First-principles data

r²SCAN+U run on CuOs2O6 [Immm] finished: formation energy = -1.10 eV/atom
r2SCAN run on Ti4O [Cmce] finished: formation energy = -1.21 eV/atom
HSE06 run on LiNbO3-type FeScO3 [R3c] finished: formation energy = -2.72 eV/atom
r2SCAN run on Ti₂NbGa [#225] finished: formation energy = -0.28 eV/atom
r²SCAN+rVV10 run on La₂PdS₅ [#14] finished: formation energy = -1.71 eV/atom
r2SCAN run on SrCoSb₂S₅ [#4] finished: formation energy = -0.74 eV/atom
r²SCAN+rVV10 run on MnSc₂HfSe₆ [#2] finished: formation energy = -1.62 eV/atom
r2SCAN run on NbGe₅ [#13] finished: formation energy = -0.03 eV/atom
r²SCAN+rVV10 run on La₂MgSnTe₆ [#25] finished: formation energy = -1.23 eV/atom
r²SCAN+U run on MnSi₂B₂O₈ [#163] finished: formation energy = -2.78 eV/atom
r²SCAN+rVV10 run on Sc₄Se₅ [#15] finished: formation energy = -1.97 eV/atom
r²SCAN+U run on CaVHSiO4 [C2/c] finished: formation energy = -2.65 eV/atom
r2SCAN run on HfNiSi [#62] finished: formation energy = -0.91 eV/atom
r²SCAN+U run on Mg₂Pd₃Ti₂O₁₂ [#12] finished: formation energy = -1.90 eV/atom
r²SCAN+rVV10 run on AgInAsO5 [C2/m] finished: formation energy = -1.17 eV/atom
r2SCAN run on Y₂Cu₅Bi [#38] finished: formation energy = -0.22 eV/atom
r²SCAN+rVV10 run on CrSn₃P₄ [#4] finished: formation energy = -0.14 eV/atom
r2SCAN run on BaLa₃O₃ [#129] finished: formation energy = -2.49 eV/atom
r²SCAN+rVV10 run on Sn2(PO4)F [P21/c] finished: formation energy = -2.11 eV/atom
r2SCAN run on SrNi₄Si [#143] finished: formation energy = -0.29 eV/atom
r2SCAN run on LaFe₄Si₂ [#166] finished: formation energy = -0.33 eV/atom
r2SCAN run on Li₂O [#225] finished: formation energy = -1.98 eV/atom; vs measured: formation enthalpy = -598 kJ/mol (298 K, Kubaschewski thermochemical tables)
r2SCAN run on FeO [I-4m2] finished: formation energy = -1.21 eV/atom; vs measured: FeO (Fm-3m): formation enthalpy = -272 kJ/mol (powder, tabulated thermochemical value)
r2SCAN run on SrTiO [#129] finished: formation energy = -1.91 eV/atom